Simulation summary

Compound  Symmetry  Case  Method  Remark  Result  measured
Cu₂HgSiS₂Se₂  C2, no. 5  neutral silicon antisite on the copper site (Si_Cu), 32 atoms per supercell, pure elements as reference  LDA  doubtful: it includes the strain energy of another functional's geometry  defect formation enthalpy ΔHf 2.05 eV  -
L12-ordered Fe₃Pt  -  (311) face, 5.5 Å slab  r2SCAN  -  density of states within about 0.2 eV of the Fermi energy 0.672 states/eV per atom; spin polarization near the Fermi level -53.28 %; highest spin magnetic moment among all atomic sites 3.305 Bohr magnetons  -
TiTaCu  P4/nmm, no. 129  (100) face, 9.5 Å slab  optB88-vdW  -  WF 3.80 eV  -
Cs2NaCeCl6  Fm-3m  Ba substituting for Cs, 1 in 8  HSE06  doubtful  theoretical largest gap near EF 4.169 eV  Cs2NaCeCl6 (Fm-3m): optical gap 3.52 eV (nanostructure, UV-vis absorption)
Mo₂GaC  R3m, no. 160  -  PBEsol  -  density of states within about 0.4 eV of the Fermi energy 0.558 states/eV per atom  -
MgZr₃Rh₄  R3̄m, no. 166  (112̄0) face, 6.8 Å slab  PBEsol  -  density of states within about 0.2 eV of the Fermi energy 0.691 states/eV per atom  -
Cr2ZrS4  C2/m  (001) surface, 5.4 Å film  PBEsol+DMFT  -  largest lasting magnetic moment of any d shell in the paramagnetic regime 2.691 Bohr magnetons; maximum instantaneous local moment of a d shell 3.084 Bohr magnetons  -
Sr₄NbSb₃O₁₄  Cm, no. 8  -  r2SCAN  -  mass per unit volume 5.550 g/cc; average nearest-neighbor distance 2.041 Å; cell length a 27.45 Å; cell length b 3.954 Å; lattice constant c 5.694 Å; angle β between the conventional lattice vectors a and c 90.03 °  -